Calculated properties

At the RPA@r²SCAN level, AgH6RbSi in P312, trigonal (remark: doubtful: it includes the strain energy of another functional's geometry) shows a ΔE_f of 0.15 eV/atom.
According to DFT (r2SCAN), barium molybdenum vanadium oxide (BaMoV2O8) in P-3m1, trigonal has a V/N of 16.0 Å^3/atom.
At the PET-MAD-S 1.6 (machine-learned potential) level, tantalum molybdenum oxide (TaMoO5) in Pmma, orthorhombic shows a lowest ω_opt(Γ) (< 0 if imaginary) of -158.1 cm^-1.
At the DFT (r2SCAN) level, Ge2O7Pb2Zn in P-421m, tetragonal shows a calculated smallest valence-to-conduction band gap at the same k-point of 2.792 eV.
At the hybrid DFT (HSE06) level, the Fe-Pt-Pd-Ni compound Fe4PtPdNi2 in Cmmm, orthorhombic (P = 10 GPa) shows a near-Fermi-level density of states (DOS, window half-width ≈ 0.2 eV) of 0.321 states/eV per atom, a spin polarisation near the Fermi level of -42.40 % and a largest local spin magnetic moment μ_spin of 3.360 μ_B.
At the HSE06+D3(BJ) level, PtTa2Te6 in C2/m (at 1 GPa) shows a calculated E_g of 0.00 eV.
According to hybrid DFT (HSE06), Hf2TaS2Se4 in P3m1 (-1.6% uniaxial strain along [0001]) has a near-Fermi-level density of states (DOS, window half-width ≈ 0.2 eV) of 0.204 states/eV per atom.
According to PET-OMAD-S (machine-learned potential), the Au-In-Sn compound Au2In2Sn in P-3m1, trigonal (remark: without LO-TO splitting) has an ω_max(Γ) of 135 cm^-1.
At the DFT (PBEsol) level, As4Ga3In4Sb3 in R3m, rhombohedral ((0001)-plane biaxial strain: +2%) shows a V/N of 29.2 Å^3/atom.
At the rVV10 level, C10H12N4O5Se in P1 shows a ΔE_f of -0.39 eV/atom.
At the DFT (PBEsol) level, the Mn-Pd-Ga compound MnPdGa2 in P4/mmm, tetragonal (remark: not the ground state) shows a magnetization M of 0.51 μ_B/atom.
Experimentally, Mo2B (I4/mcm) has a Debye temperature of 478 K (calorimetric, low-temperature specific heat). According to SevenNet-l3i5 (machine-learned potential), Mo2B (dimolybdenum boride) in P-31m, trigonal has a C44 of 94.84 GPa, a VRH Poisson's ratio of 0.373, an isotropic aggregate V_P of 6.809 km s⁻¹, a transverse wave speed c_T in a polycrystalline solid of 3.061 km s⁻¹ and a θ_D from elastic constants of 437.5 K.
At the PET-OMAD-S (machine-learned potential) level, Au2HfS2Se in C2/m, monoclinic shows a V/N of 23.8 Å^3/atom.
According to mBEEF, the Mg-La-Co-Au compound MgLa2CoAu in P4/mmm, tetragonal has a ΔE_f of -0.35 eV/atom.
Measurements on unstrained La2CuO4 (Cmce) find a volume of 13.58 Å³/atom (diffraction). At the DFT (PBEsol) level, T′-phase lanthanum cuprate ((100)-plane biaxial strain: +1.6%) shows a V/N of 14.3 Å^3/atom.
According to PBEsol+DMFT, AlB2-type NbB2 in P6/mmm has a long-time d-shell moment in the paramagnet (maximum over sites) of 0.056 μ_B, a largest instantaneous d-shell moment m_inst of 1.677 μ_B and a quasi-particle mass in units of the bare band mass of 1.064.